Simulation summary

With SevenNet-0 (machine-learned potential), we obtain for Bi3GaO6 (R3) an isotropic shear modulus μ (Hill approximation) of 17.92 GPa, an E_VRH of 49.99 GPa, an elastic constant C11 of 143.7 GPa, an elastic constant C12 of 112.8 GPa, an elastic constant C13 of 52.80 GPa and an elastic constant C33 of 75.25 GPa. Calculations on C1 Ge1 Si2 (Cm, No. 8) with GGA-PBEsol yield an a of 12.60 Å, a b-axis length of 3.450 Å, a cell parameter along the c axis of 6.121 Å, a D_calc of 3.885 g/cm³, an average nearest-neighbor distance ⟨d_NN⟩ of 2.039 Å and a cell angle beta (conventional cell) of 115.2 degrees. With GGA-PBEsol, we obtain for the (11-20) surface plane of C2 Pb1 Si1 (R3m, No. 160) (film thickness 3.4 Å) a CBM depth below vacuum of 4.22 eV. With GGA-PBEsol, we obtain for the (001) surface plane of rutile HfO₂ (film thickness 6.4 Å) a valence band maximum below the vacuum level of 6.46 eV. Calculations on the neutral V_{Ir} defect in Al2 Cu1 Ir1 (Pmmm, No. 47) (referenced to the elemental phases, 32 atoms per supercell, biaxial ε_∥ = -3% in (100)) with optB88-vdW (remark: doubtful: it includes the strain energy of another functional's geometry) yield a formation enthalpy of 1.00 eV. Experimentally, Ag1 F1 S1 Sr1 (P4/nmm) has a = 4.059 Å. With r2SCAN meta-GGA, we obtain for Ag1 F1 S1 Sr1 (P4/nmm, No. 129) an a of 4.070 Å, a cell parameter along the c axis of 9.110 Å, a D_calc of 5.425 g/cm³, an average nearest-neighbor distance ⟨d_NN⟩ of 2.585 Å and a minimum interatomic distance of 2.480 Å. Calculations on a sheet of α-SnO (P4/nmm) (2 layers) with DFT-LDA yield a cleavage energy E_cl of 0.49 J m-2. With vdW-DF, we obtain for SnSi2O6 (C2) a volume of 14.2 Å³/atom. Calculations on Ge1 Sb2 Se2 Te2 (R-3m, No. 166) with GGA-PBEsol yield an a of 4.090 Å and a cell parameter along the c axis of 38.14 Å. With GGA-PBEsol, we obtain for a slab model of the (0001) surface of Ru (thickness ≈ 8 Å) an a of 2.691 Å, an average nearest-neighbor distance ⟨d_NN⟩ of 2.567 Å and a vertical distance between the top and bottom atoms of 6.219 Å. Calculations on Sn3Si2Ge (I-4m2) with GGA-PBEsol yield a DOS near E_F (about ±0.4 eV) of 0.121 states/eV per atom and an enthalpy of mixing ΔH_mix from the I-4m2 end members SnGe and SnSi of 13.28 meV atom⁻¹. With PBE+D3, we obtain for the (010) surface of Al6As5P (Cm) (12.1 Å film) a valence band maximum below the vacuum level of 5.37 eV. With HSE06@PBE, we obtain for As1 B3 P2 (I-4m2, No. 119) a calculated electronic band gap of 1.78 eV. Calculations on ordered GeTe₀.₇₅Se₀.₂₅ (R3m, No. 160) with DFT-LDA yield a Θ_D (elastic) of 257.2 K. Experiment gives ZrO2 (phase not stated) an electron affinity of 2.4 eV. With GGA-PBE, we obtain for the (010) surface of monoclinic ZrO2 (P21/c) (5.2 Å film) a CBM depth below vacuum of 1.73 eV. With PET-MAD-S 1.6 (machine-learned potential), we obtain for the (11-20) surface plane of Mg4 S2 Se1 Te1 (P3m1, No. 156) (film thickness 4.2 Å) a surface energy of 0.40 J m-2. With r2SCAN meta-GGA, we obtain for a 2D slab of Ga3 Se1 Te2 an average nearest-neighbor distance ⟨d_NN⟩ of 2.509 Å, a vertical distance between the top and bottom atoms of 5.236 Å, an a of 3.995 Å, a b-axis length of 23.19 Å, an average nearest-neighbor distance around Te (CN = 3) of 2.665 Å and an average nearest-neighbor distance around Se (CN = 3) of 2.496 Å. Measurements on Cl1 K1 (Fm-3m) find an electron affinity of 0.6 eV (published photoelectric threshold minus luminescence-excitation gap). Calculations on the (001) surface plane of Cl1 K1 (film thickness 15.6 Å) with PBE+D3(BJ) yield a CBM depth below vacuum of 1.15 eV. Calculations on a (10-10) film of MgO (about 14 Å thick, with Ni for the outermost Mg) with GGA-PBEsol yield an average nearest-neighbor distance ⟨d_NN⟩ of 1.921 Å, a vertical distance between the top and bottom atoms of 12.16 Å and a separation between a replacement atom and the closest atom in the rest of the thin film of 1.794 Å. Calculations on the (11-20) surface plane of Al1 Au1 Te2 (R3m, No. 160) (film thickness 4.5 Å) with vdW-DF-cx (remark: doubtful: it includes the strain energy of another functional's geometry) yield a surface energy of 0.16 J m-2. With HSE06 hybrid DFT, we obtain for vanadium replacing W in a sheet of S2 W1 (biaxial strain ε_∥ = +0.5%, V doping level 14.3%) (remark: doubtful) a valence band maximum below the vacuum level of 6.01 eV. Calculations on the neutral V_{La} defect in Cs1 La1 Te3 Zn1 (Cmcm, No. 63) (36-atom host supercell) with HSE03 yield a maximum site-projected spin moment of 0.361 Bohr magnetons. Calculations on a neutral Cu interstitial in W3MoSe8 (P-6m2) (36-atom cell) with vdW-DF-cx (remark: doubtful) yield a M_tot per cell of 0.219 Bohr magnetons and a maximum site-projected spin moment of 0.021 Bohr magnetons. With PBE+D3(BJ), we obtain for In6Se5S (Cm) a CBM effective mass of 0.07 m₀.